With HSE06, we obtain for Hg3Zn3S5Se (P3m1) (+2% biaxial strain in the (0001) plane) a calculated smallest direct gap of 0.717 eV. Calculations on MgO (-1.2% (001) biaxial strain) with GW (G0W0 from PBEsol) yield a calculated smallest direct gap of 7.071 eV. Experimentally, unstrained MgO (Fm-3m) has a band gap of 7.8 eV (direct). With HSE06@PBE, we obtain for Zn2CdTe3 (P3m1) a calculated smallest direct gap of 1.704 eV. Calculations on Li2CdSiO4 (C2/m) (+1.2% biaxial strain in the (001) plane) with PBE yield a calculated smallest direct gap of 2.490 eV. Calculations on Ge5HfN8 (R-3m) with PBEsol yield a calculated smallest direct gap of 0.879 eV. Calculations on Mg2SSe (P4/mmm) (+1.5% [110] uniaxial strain) with GW (G0W0 from PBE) yield a calculated smallest direct gap of 3.492 eV. Calculations on SnZrSe4 (P3m1) (at 1.5 GPa) with PBE+D3(BJ) (remark: doubtful: the gap is so narrow that the bands may be crossed or inverted) yield a calculated smallest direct gap of 0.957 eV. Calculations on Ga2InB2P5 (I-4m2) with PBEsol yield a calculated smallest direct gap of 0.360 eV. With HSE06@PBE, we obtain for Sn2GeSiO6 (R3) a calculated smallest direct gap of 3.898 eV. Calculations on a sheet of SnSe with PW91 yield a calculated smallest direct gap of 1.009 eV. With GW (G0W0 from PBE), we obtain for La3AlO6 (Amm2) a calculated smallest direct gap of 4.965 eV. With B3LYP, we obtain for BiLi2AsF12 (P-1) a calculated smallest direct gap of 5.035 eV. Calculations on Zr2Br3Cl5 (P1) (+2% (001) biaxial strain) with HSE06 yield a calculated smallest direct gap of 4.258 eV. Calculations on cubic PbTiO3 (Pm-3m) with MS2 yield a calculated smallest direct gap of 1.886 eV. Calculations on half-Heusler SnAuY with HSE06 yield a calculated smallest direct gap of 1.689 eV. Calculations on an ultrathin sheet of MoSSe (+1% in-plane biaxial strain) with rSCAN yield a calculated smallest direct gap of 1.515 eV. With HSE06@PBE, we obtain for SnGe2Si3N8 (C2/m) (+3.6% [100] uniaxial strain) a calculated smallest direct gap of 2.156 eV. Calculations on a sheet of Sc2BiSbSe4Te2 with HSE06 yield a calculated smallest direct gap of 1.947 eV. With SCAN, we obtain for CdCl2 (Pnnm) a calculated smallest direct gap of 3.348 eV. In experiments on CdCl2 (R-3m), the band gap is 6.4 eV (single crystal, near-normal-incidence reflectance). Calculations on Hg3CdBr8 (P-42m) ((001) biaxial strain, ε∥ = +2%, ε⊥ = 0) with PBE0@PBE yield a calculated smallest direct gap of 3.365 eV. With PBEsol, we obtain for an ultrathin sheet of W3MoSe6Te2 a calculated smallest direct gap of 1.398 eV. Calculations on SrPbCl4 (R-3m) (+3% uniaxial strain along [11-20]) with HSE06@PBE yield a calculated smallest direct gap of 5.324 eV. Calculations on ferroelectric TaLiO3 (R3c) with PBE0@PBE yield a calculated smallest direct gap of 6.348 eV. In experiments on TaLiO3 (R3c), the smallest direct gap is 4.9 eV (298 K). With GW (G0W0 from PBE), we obtain for ZrSSe (P3m1) a calculated smallest direct gap of 1.969 eV.